optB88-vdW run on CsSbP2O8 (space group P-3, no. 147), uniaxial [0001] strain of +1.6% finished: theoretical band gap = 2.55 eV
PBEsol run on Ni2Ru3CoSi3 (space group I-4m2, no. 119) finished: ρ = 7.716 g/cm³, avg. NN distance r_NN = 2.343 angstrom, cell parameter a = 3.853 angstrom, lattice parameter c = 16.35 angstrom, average distance from the Ru site to its 4 nearest neighbors = 2.360 angstrom
PET-OMat-S (machine-learned potential) run on R8 Si finished: volume per atom = 18.2 Å^3/atom; vs experiment: Si (Fd-3m): volume = 20.02 Å³/atom (diffraction)
BLYP run on BiCuO3 (space group R-3c, no. 167), at 6 GPa finished: theoretical band gap = 0.00 eV
PET-MAD-S 1.6+D3(BJ) (machine-learned potential) run on Al3AsSb2 (space group P3m1), +3% shear strain between [0001] and [1-100] (remark: without LO-TO splitting) finished: highest-frequency Γ mode without LO–TO splitting = 360 1/cm
PBEsol run on Sc3AlN4 (space group I4/mmm), -0.5% biaxial strain in the (001) plane finished: lowest zone-centre optic mode frequency (negative when imaginary) = 126.5 1/cm
r2SCAN run on Ga4As3Sb (space group R3m, no. 160), -1.6% (0001) biaxial strain (remark: doubtful: the gap is so narrow that the bands may be crossed or inverted) finished: theoretical band gap = 0.02 eV; vs experiment: GaAs0.75Sb0.25 (alloy, F-43m): band gap = 1.08 eV (film, 300 K, photoemission)
r2SCAN run on WInO2 (space group R-3m, no. 166) finished: density of states N(E) averaged over approximately E_F ± 0.2 eV = 0.365 states/eV per atom